First-principles data

When Tl<sub>4</sub>Cr<sub>8</sub>O<sub>25</sub> in Cm, no. 8 is calculated with r2SCAN+U, the site magnetic moment (max.) is 2.29 μB, the saturation magnetization is 0.00 T and the FM stabilisation energy against the most favourable competing order is -4 meV per magnetic atom.
When CoNi<sub>14</sub>In<sub>7</sub> in C2/m, no. 12 is calculated with DFT (r2SCAN) (remark: the magnetic order is undecided), the site magnetic moment (max.) is 2.05 μB, the saturation magnetization is 0.23 T and the magnitude of the spin polarization at the Fermi level is 29 %.
When CdFe<sub>3</sub>S<sub>4</sub> in P-43m, no. 215 is calculated with DFT (r2SCAN) (remark: the magnetic order is undecided), the site magnetic moment (max.) is 3.26 μB and the saturation magnetization is 0.00 T.
We ran r2SCAN+rVV10 on FrVOF<sub>3</sub> in P4bm, no. 100 and found that its site magnetic moment (max.) is 0.73 μB, its saturation magnetization is 0.00 T and its FM stabilisation energy against the most favourable competing order is -13 meV per magnetic atom.
We ran r2SCAN+rVV10 on VO(OH) in Pnma (remark: the magnetic order is undecided) and found that its site magnetic moment (max.) is 1.52 μB, its saturation magnetization is 0.68 T, its magnitude of the spin polarization at the Fermi level is 100 % and its FM stabilisation energy against the most favourable competing order is 4 meV per magnetic atom.
When NbVP<sub>2</sub>S<sub>6</sub> in C2, no. 5 is calculated with r2SCAN+rVV10, the site magnetic moment (max.) is 2.09 μB and the saturation magnetization is 0.00 T.
We ran DFT (PBE) on Li<sub>3</sub>FeS<sub>4</sub> in I-42m, no. 121 and found that its site magnetic moment (max.) is 0.71 μB, its saturation magnetization is 0.07 T, its magnitude of the spin polarization at the Fermi level is 98 % and its FM stabilisation energy against the most favourable competing order is 3 meV per magnetic atom.
We ran r2SCAN+U on Li<sub>2</sub>Fe<sub>2</sub>MoO<sub>5</sub> in P1, no. 1 and found that its site magnetic moment (max.) is 3.93 μB, its saturation magnetization is 0.00 T and its FM stabilisation energy against the most favourable competing order is -54 meV per magnetic atom.
We ran r2SCAN+rVV10 on RbVBr<sub>3</sub> in C222<sub>1</sub>, no. 20 and found that its site magnetic moment (max.) is 2.51 μB, its saturation magnetization is 0.00 T and its FM stabilisation energy against the most favourable competing order is -69 meV per magnetic atom. As measured, RbVBr3 (P63cm) has an ordered moment of 1.53 μB (for V, neutron diffraction).
We ran r2SCAN+U on Cs<sub>4</sub>Fe<sub>3</sub>I<sub>5</sub>O<sub>24</sub> in P2, no. 3 (remark: the magnetic order is undecided) and found that its site magnetic moment (max.) is 3.75 μB, its saturation magnetization is 0.00 T and its FM stabilisation energy against the most favourable competing order is -70 meV per magnetic atom.
We ran DFT (r2SCAN) on CoZr<sub>4</sub>N<sub>4</sub> in P4/nmm, no. 129 (remark: the magnetic order is undecided) and found that its site magnetic moment (max.) is 1.77 μB, its saturation magnetization is 0.18 T, its magnitude of the spin polarization at the Fermi level is 7 % and its FM stabilisation energy against the most favourable competing order is 1 meV per magnetic atom.
When manganese orthosilicate in I-4, no. 82 is calculated with DFT (r2SCAN), the site magnetic moment (max.) is 3.97 μB, the saturation magnetization is 0.00 T and the FM stabilisation energy against the most favourable competing order is -144.6 meV per magnetic atom. When Mn2SiO4 (orthorhombic, Pnma) is measured, the ordered moment is 5 μB (for Mn, 4.2 K).
When RbEuO<sub>2</sub> in R-3m, no. 166 is calculated with r2SCAN+rVV10 (remark: the magnetic order is undecided), the site magnetic moment (max.) is 6.00 μB, the saturation magnetization is 0.99 T and the FM stabilisation energy against the most favourable competing order is 0.0 meV per magnetic atom.
When V<sub>2</sub>O<sub>3</sub>F in Amm2, no. 38 is calculated with PBE+U, the site magnetic moment (max.) is 1.49 μB, the saturation magnetization is 0.53 T and the FM stabilisation energy against the most favourable competing order is 10 meV per magnetic atom.
When CsMnVO4 in R-3m is calculated with r2SCAN+U, the site magnetic moment (max.) is 3.95 μB, the saturation magnetization is 0.00 T and the FM stabilisation energy against the most favourable competing order is -18.6 meV per magnetic atom.
We ran DFT (r2SCAN) on MnCoB in P4/mbm, no. 127 and found that its site magnetic moment (max.) is 3.04 μB, its saturation magnetization is 1.85 T and its magnitude of the spin polarization at the Fermi level is 19 %.
When Fe<sub>2</sub>Sc<sub>3</sub>Al<sub>3</sub>O<sub>12</sub> in Ia-3d, no. 230 is calculated with r2SCAN+U, the site magnetic moment (max.) is 4.03 μB, the saturation magnetization is 0.00 T and the FM stabilisation energy against the most favourable competing order is -14 meV per magnetic atom.
We ran r2SCAN+U on CrVCl4 in C2/c and found that its site magnetic moment (max.) is 3.45 μB, its saturation magnetization is 0.00 T and its FM stabilisation energy against the most favourable competing order is -18 meV per magnetic atom.
We ran r2SCAN+rVV10 on MnWO4 in P2/c and found that its site magnetic moment (max.) is 4.05 μB, its saturation magnetization is 0.00 T and its FM stabilisation energy against the most favourable competing order is -25 meV per magnetic atom. Experiment gives MnWO4 (P2/c) an ordered moment of 4.5 μB (wolframite, monoclinic P2/c, for Mn, 9 K, neutron diffraction).
When Li3Mn2Fe3O8 in R-3m is calculated with r2SCAN+U, the site magnetic moment (max.) is 4.06 μB, the saturation magnetization is 0.38 T, the magnitude of the spin polarization at the Fermi level is 100 % and the FM stabilisation energy against the most favourable competing order is -22 meV per magnetic atom.
When YbPt5P in P4/mmm is calculated with DFT (r2SCAN), the site magnetic moment (max.) is 0.65 μB, the saturation magnetization is 0.07 T, the magnitude of the spin polarization at the Fermi level is 78 % and the FM stabilisation energy against the most favourable competing order is 2.1 meV per magnetic atom.
We ran DFT (PBE) on TbCrO3 in Pnma (remark: 4f moments left out) and found that its site magnetic moment (max.) is 2.25 μB, its saturation magnetization is 0.00 T and its FM stabilisation energy against the most favourable competing order is -46 meV per magnetic atom. When it is measured, the ordered moment is 8.38 μB (for Tb, neutron diffraction).
We ran DFT (r2SCAN) on gadolinium oxyfluoride in C2/m, no. 12 and found that its site magnetic moment (max.) is 6.83 μB, its saturation magnetization is 0.00 T and its FM stabilisation energy against the most favourable competing order is -5 meV per magnetic atom.
When Mn<sub>2</sub>SbO<sub>6</sub> in P4<sub>2</sub>/mnm, no. 136 is calculated with DFT (r2SCAN), the site magnetic moment (max.) is 3.01 μB, the saturation magnetization is 0.87 T, the magnitude of the spin polarization at the Fermi level is 100 % and the FM stabilisation energy against the most favourable competing order is 27.9 meV per magnetic atom.